| Crystal | Space group | System | experiment | Method | Remark | Result |
|---|---|---|---|---|---|---|
| wurtzite gallium(III) nitride | P6_3mc | ε_[11-20] = +1.5%, uniaxial | - | Tersoff (force field) | - | lowest optical phonon frequency at Γ (imaginary shown as negative) 152.1 cm^-1 |
| tausonite (STO) | - | ε_[001] = +2%, uniaxial | unstrained SrTiO3 (Pm-3m): volume 11.91 Å³/atom (diffraction) | r2SCAN+D3(BJ) | - | cell volume per atom 11.9 Å³/atom |
| 6H-silicon carbide | - | (11-20) plane strained biaxially by +1.2% | unstrained SiC (hexagonal, P63mc): a = 3.086, c = 15.117 Å (300 K); unstrained SiC (α (6H), P63mc): density 3.2 g/cm³ | PBEsol | - | a-axis length 3.104 Å; cell parameter along the c axis 15.29 Å; mass density 3.157 g/cm^3; mean nearest-neighbour (NN) spacing 1.893 Å; shortest Si nearest-neighbour distance 1.892 Å; maximum distance from Si to its first-shell neighbors 1.913 Å |
| La2ReO5 | I4/m | - | - | HSE06@PBE | - | calculated minimum direct energy gap 2.276 eV |
| CdHgSSe | P3m1 | - | - | PBE | - | incompressibility 47 GPa |
| Sn3HgSe4 | R-3m | - | - | r²SCAN | - | cell volume per atom 26.3 Å³/atom |
| LuTaO4 (lutetium tantalate) | I-4m2 | - | - | PBE0 | - | calculated minimum direct energy gap 5.210 eV |
| half-Heusler TaFeSb | - | - | band gap 0.53 eV (room-temperature FTIR reflectance) | PBE | - | calculated E_g 0.86 eV |
| cubic ruthenium diselenide | - | - | a = 5.942 Å (powder, 300 K, synchrotron X-ray diffraction), density 8.25 g/cm³ (pyrite) | PBEsol | - | a-axis length 5.917 Å; mass density 8.305 g/cm^3; mean nearest-neighbour (NN) spacing 2.460 Å |
| In2AlSb3 | P-3m1 | - | - | PBEsol | - | ΔE_f 0.01 eV/atom |
| InGaPAs | Pmm2 | - | - | r²SCAN | - | calculated E_g 0.52 eV |
| PbHgI4 | P3m1 | - | - | PBE+D3(BJ) | - | cell volume per atom 38.8 Å³/atom |
| VNbO4 | I-4m2 | - | - | PBEsol | doubtful | net spin moment 0.30 Bohr magnetons per atom |
| Dy3LaCo2Al6 | P6_3/mmc | - | - | PBE | - | cell volume per atom 20.8 Å³/atom |
| TaNbCN | Pmm2 | ε_[010] = -2%, uniaxial | - | PBE | - | cell volume per atom 11.1 Å³/atom |
| TiTaO4 | Pmn2_1 | - | - | LAK | - | electronic density of states near the Fermi level (within about 0.4 eV) 0.360 states/eV per atom; spin polarization P close to the Fermi level 50.60 %; maximum atom-resolved spin moment 0.480 μ_B |
| HfZr2Nb2N5 | I4mm | external pressure of 10 GPa | - | MS2 | - | electronic density of states near the Fermi level (within about 0.2 eV) 0.330 states/eV per atom |
| corundum-type indium(III) oxide | R-3c | (0001) plane strained biaxially by -1.6% | unstrained In2O3 (Ia-3): band gap 2.7 eV | PBEsol | - | calculated minimum direct energy gap 1.200 eV |
| WVS2Se2 | P3m1 | - | - | LDA | - | electronic density of states near the Fermi level (within about 0.4 eV) 0.401 states/eV per atom; spin polarization P close to the Fermi level -8.54 %; maximum atom-resolved spin moment 0.490 μ_B |
| W2MoO9 | Cmmm | - | - | LAK | doubtful | electron band mass 0.29 m_0 |
| LiCl (lithium chloride) | P6_3mc | - | LiCl (Fm-3m): volume 17.00 Å³/atom (diffraction) | PBEsol | - | cell volume per atom 20.1 Å³/atom |
| TaCl4 (tantalum tetrachloride) | P4/mcc | - | TaCl4 (monoclinic, C2/m): density 4.35 g/cm³ | r²SCAN | - | mass density 3.635 g/cm^3; mean nearest-neighbour (NN) spacing 2.537 Å; a-axis length 7.162 Å; cell parameter along the c axis 5.749 Å; ⟨d_NN⟩ (Cl site, 5-fold coordination) 2.852 Å |
| MnSi2 (manganese disilicide) | I4/mmm | - | - | revPBE | - | net spin moment 0.31 Bohr magnetons per atom |
| MoSTe | - | sheet, -2% biaxial strain in its plane | - | Stillinger-Weber (force field) | - | lowest optical phonon frequency at Γ (imaginary shown as negative) 157.8 cm^-1 |
| Cd3STe2 | Cm | (001) plane strained biaxially by -1.2% | - | PBE | doubtful: the gap is so narrow that the bands may be inverted | electron band mass 0.06 m_0 |
| Ti2TaWCo8 | R3m | (0001) plane strained biaxially by -1% | - | PBE | - | out-of-plane strain ε_⊥ for the (0001) orientation 0.675 % |
| Re2Se3S | - | sheet, +0.75% biaxial strain in its plane | - | PBE | - | harmonic average of the effective mass of holes over crystal directions 1.128 m_0 |
| rhombohedral BFO | - | external pressure of 10 GPa | - | PBE | - | relative volume variation -8.061 % |
| Ba2AlTaO6 (barium aluminum tantalate) | P4/mmm | - | - | LDA | - | mass density 7.659 g/cm^3; mean nearest-neighbour (NN) spacing 2.119 Å; a-axis length 3.976 Å; cell parameter along the c axis 7.934 Å; ⟨d_NN⟩ (Ba site, 12-fold coordination) 2.814 Å |
| β-quartz silicon dioxide | - | (10-10) plane strained biaxially by -2% | - | non-SCC DFTB (tight binding) | - | energy difference ΔE with respect to the unstrained lattice 7.086 meV/atom; mean in-plane stress (negative in compression) -4.374 GPa |
| NaCl-type hafnium monocarbide | - | - | - | PBE | without LO-TO splitting | top zone-centre optical mode 427 cm^-1 |
| cotunnite-type barium fluoride | - | - | - | PBEsol | - | harmonic average of the effective mass of holes over crystal directions 2.146 m_0 |